Calculated properties

We ran PET-MAD-S 1.6 (machine-learned potential) on Ta$_{5}$Se$_{4}$ (space group I4/m, #87) and found that its average volume per atom is 18.4 Å³/atom.

We ran PET-OMat-S (machine-learned potential) on CeNi$_{2}$Si$_{2}$ (space group I4/mmm, #139) and found that its average volume per atom is 15.5 Å³/atom. Experimentally, it has a volume of 15.60 Å³/atom (diffraction).

When ScPO$_{4}$ (space group Cmcm, #63) is calculated with GAM, the average volume per atom is 12.2 Å³/atom. Experimentally, ScPO4 (I41/amd) has a volume of 10.50 Å³/atom (diffraction).

We ran rev-vdW-DF2 on Ag$_{5}$Sn (space group R32, #155) and found that its average volume per atom is 18.7 Å³/atom.